Computed values

## Nb5S2 in P-1, neutral S-on-Nb antisite (13-fold site), 28-atom cell
DFT-HSE06 results
electronic density of states near the Fermi level (within about 0.4 eV): 0.522 states/eV per atom

## Mo₄SSe₆Te in P3m1, chlorine incorporated on the selenium sublattice (site 2 of 6), on 1 of 24 sublattice sites
r²SCAN+D3(BJ) results
cell length a: 3.304 Å
cell parameter along the c axis: 26.13 Å
avg. dopant–NN distance (3 neighbors): 2.480 Å
change in cell volume per atom: -0.526 %

## BaCu2Si in R-3m, neutral Cu vacancy, 32-atom cell, from the pure elements
vdW-DF-cx results
remark: doubtful: it includes the strain energy of another functional's geometry
formation energy: 0.66 eV

## Mg2C3 in C2/m, (010) surface, 9.3 Å film
HSE03 results
calculated electronic band gap: 2.29 eV

## TiMnO₄ in I-4m2, iron incorporated on the manganese sublattice, on 1 of 5 sublattice sites
DFT-HSE06 results
calculated width of the largest electronic gap close to EF: 1.256 eV
calculated HOMO-LUMO gap: 1.256 eV
net spin magnetization integrated over the cell: 16 μ_B
max. atomic spin moment ms: 3.526 μ_B

## epsilon-Au₃In(001), d_slab = 5.1 Å
DFT-PBEsol results
vacuum work function: 4.80 eV

## Fe₃Ge in Pm-3m
HSEsol results
electronic density of states near the Fermi level (within about 0.4 eV): 0.269 states/eV per atom
spin polarization near the Fermi level: -3.74 %
max. atomic spin moment ms: 2.857 μ_B
observed: ordered moment = 2.2 μB (for Fe, by magnetisation measurements)

## W₃MoC₄, (100) film, ~7 Å thick ({11-20} of the parent hexagonal lattice), outermost Mo replaced by V
DFT-r2SCAN results
vacuum work function: 4.57 eV

## Mo₃VTe₈ in P-6m2, antimony incorporated on the tellurium sublattice (site 3 of 4), on 1 of 24 sublattice sites
rVV10 results
remark: doubtful: the moment doesn't fit the electron count, so bands are partly filled on this k-mesh
calculated HOMO-LUMO gap: 0.000 eV

## Nb₁₄MoIn in P4/mmm, neutral interstitial hydrogen, 32-site supercell
r²SCAN+SOC results
electronic density of states near the Fermi level (within about 0.4 eV): 0.988 states/eV per atom

## ScNbSi(001) in P4/nmm, d_slab = 14.6 Å
DFT-r2SCAN results
surface energy γ: 1.14 J m⁻²

## HfZr₃ in Pmm2
DFT-r2SCAN results
cell length a: 3.232 Å
b lattice parameter: 5.127 Å
cell parameter along the c axis: 5.603 Å

## K₃Ta₂FeO₉ in P-3m1, neutral oxygen vacancy (next to 1 Fe and 1 Ta), 30-site supercell
DFT-r2SCAN results
remark: doubtful
calculated width of the largest electronic gap close to EF: 0.923 eV
calculated HOMO-LUMO gap: 0.923 eV

## NiRhF₆ in R-3, platinum incorporated on the nickel sublattice, on 1 of 4 sublattice sites
r²SCAN+rVV10 results
net spin magnetization integrated over the cell: 8 μ_B
max. atomic spin moment ms: 1.821 μ_B

## Sr₃CaZr₄N₈ in C2/m
DFT-r2SCAN results
volume: 14.3 Å^3/atom

## Ga₃Al₂P₂As₃ in Cm, zinc incorporated on the aluminum sublattice (site 2 of 2), on 1 of 6 sublattice sites
PET-OMat-S+D3(BJ) (machine-learned potential) results
energy of substitution: 0.88 eV